27R-SiC (R3m): theory against experiment

Lattice constant a. In the lab it is 3.073 Å (27R) and 3.08 Å (27R). Calculations give 3.073 Å with HSE, 3.078 Å with GGA-PBEsol, 3.094 Å with GGA-PBE and 3.077 Å with r²SCAN.

Lattice constant c. Measurements give 67.86 Å (27R). Calculations give 68.36 Å with GGA-PBE, 67.88 Å with HSE, 68 Å with GGA-PBEsol and 67.98 Å with r²SCAN.

Volume. In the lab it is 10.34 Å³/atom (27-layer polytype, diffraction). Calculations give 10.33 Å³/atom with AM05, 10.5 Å³/atom with GGA-PBE, 10.36 Å³/atom with MACE-MPA-0+D3(BJ) (machine-learned potential), 10.35 Å³/atom with MEAM (force field), 10.38 Å³/atom with EDIP (force field), 10.33 Å³/atom with GGA-PBEsol, 11.29 Å³/atom with GFN1-xTB (tight binding), 10.3 Å³/atom with Vashishta (force field), 9.797 Å³/atom with Tersoff (force field), 10.27 Å³/atom with r²SCANh, 10.49 Å³/atom with SevenNet-l3i5 (machine-learned potential), 10.36 Å³/atom with PBE+D3, 10.33 Å³/atom with r²SCAN and 10.28 Å³/atom with HSE.

Density. In the lab it is 3.21 g/cm³ (27R). Calculations give 3.216 g/cm³ with GGA-PBEsol, 3.23 g/cm³ with r²SCAN+rVV10, 3.17 g/cm³ with GGA-PBE, 3.24 g/cm³ with r²SCANh, 3.24 g/cm³ with HSE and 3.22 g/cm³ with r²SCAN.